Simulation summary

rev-vdW-DF2 gives α-BeO4S an a-axis length of 4.473 Å and a c-axis length of 6.951 Å. As measured, it has a = 4.493, c = 6.894 Å (tetragonal). PBE0 predicts that B2 MgY has an a-axis length of 3.815 Å. Experiment gives it a = 3.81 Å (diffraction). optB86b-vdW gives monoclinic Li2O3Zr in C2/c an a-axis length of 5.349 Å, a b lattice parameter of 9.059 Å, a c-axis length of 5.383 Å and a lattice parameter β of 111.52 °. As measured, it has a = 5.422, b = 9.022, c = 5.419 Å (neutron powder diffraction, on the paper's own axes). PBE gives potassium red bronze (KMo3O9) an a-axis length of 15.515 Å, a b lattice parameter of 7.696 Å, a c-axis length of 6.475 Å and a lattice parameter β of 92.62 °. optB86b-vdW gives V2C in Pbcn an a-axis length of 4.519 Å, a b lattice parameter of 5.717 Å and a c-axis length of 5.006 Å. Measurements on V2C (Pbcn) find a = 4.57, b = 5.742, c = 5.026 Å (diffraction, on the paper's own axes). vdW-DF3-opt2 gives Ni2NbSn in Fm-3m an a-axis length of 6.157 Å. In the lab, Ni2NbSn (Fm-3m) shows a = 6.162 Å (AlCu2Mn type, powder). RPBE predicts that hP12-WB2 in P63/mmc has an a-axis length of 3.032 Å and a c-axis length of 14.111 Å. Measurements on it find a = 2.983, c = 13.879 Å (hexagonal). HSEsol predicts that Ba5In4S7Te4 in Imm2 has an a-axis length of 4.353 Å, a b lattice parameter of 38.822 Å and a c-axis length of 7.316 Å. When it is measured, a = 4.376, b = 39.11, c = 7.345 Å (293 K, diffraction, on the paper's own axes). revPBE predicts that CuLaOTe in P4/nmm has an a-axis length of 4.217 Å and a c-axis length of 9.551 Å. As measured, it has a = 4.181, c = 9.342 Å (Rietveld refinement of powder diffraction). PBE gives B6La in Pm-3m an a-axis length of 4.153 Å. Measurements on it find a = 4.155 Å. HSE06 predicts that Ba2InSe5Sm in Cmc21 has an a-axis length of 4.309 Å, a b lattice parameter of 19.131 Å and a c-axis length of 13.442 Å. As measured, Ba2InSe5Sm (Cmc21) has a = 4.287, b = 18.805, c = 13.25 Å (153 K, diffraction, on the paper's own axes). B3LYP predicts that A15 Mo3Si has an a-axis length of 4.913 Å. When it is measured, a = 4.89 Å. revTPSS gives CuAl2-type NiZr2 an a-axis length of 6.445 Å and a c-axis length of 5.165 Å. Measurements on NiZr2 (I4/mcm) find a = 6.509, c = 5.259 Å (303 K, powder XRD). PBE+D3 gives Ba2O15P5Rb in Pc an a-axis length of 8.732 Å, a b lattice parameter of 7.343 Å, a c-axis length of 13.934 Å and a lattice parameter β of 128.46 °. optB86b-vdW gives H2O7Ti3 in C2/m an a-axis length of 15.936 Å, a b lattice parameter of 3.738 Å, a c-axis length of 9.447 Å and a lattice parameter β of 98.57 °. PBE0 gives BBe4 in P4/nmm an a-axis length of 3.338 Å and a c-axis length of 7.005 Å. Experimentally, it has a = 3.38, c = 7.06 Å (295 K). HSE06+D3 gives tetragonal BiOCl in P4/nmm an a-axis length of 3.854 Å and a c-axis length of 7.255 Å. In experiments on BiOCl (P4/nmm), a = 3.883, c = 7.347 Å (tetragonal). HSE06 predicts that δ-S3Y2 in P21/m has an a-axis length of 10.180 Å, a b lattice parameter of 4.030 Å, a c-axis length of 17.588 Å and a lattice parameter β of 98.62 °. AM05 predicts that BaCuFSe in P4/nmm has an a-axis length of 4.182 Å and a c-axis length of 9.089 Å. In experiments on it, a = 4.239, c = 9.122 Å. BLYP predicts that zincblende HgTe has an a-axis length of 6.834 Å. In the lab, it shows a = 6.43 Å (300 K). r2SCAN0 gives tetragonal Na3PS4 an a-axis length of 6.912 Å and a c-axis length of 7.098 Å. Experiment gives it a = 6.952, c = 7.076 Å (tetragonal, diffraction). revPBE+D3 gives Lu5Si3 in P63/mcm an a-axis length of 8.111 Å and a c-axis length of 6.018 Å. In the lab, it shows a = 8.21 Å. r2SCAN0 predicts that orthorhombic GeS in Pnma has an a-axis length of 10.929 Å, a b lattice parameter of 3.552 Å and a c-axis length of 4.572 Å. Measurements on it find a = 10.494, b = 3.642, c = 4.305 Å (orthorhombic layered, single crystal, 300 K, single-crystal XRD, on the paper's own axes). BEEF-vdW predicts that EuCdGeSe4 in Ama2 has an a-axis length of 10.952 Å, a b lattice parameter of 10.866 Å and a c-axis length of 6.823 Å. When EuCdGeSe4 (Ama2) is measured, a = 10.752, b = 10.627, c = 6.674 Å (293 K, X-ray diffraction, on the paper's own axes).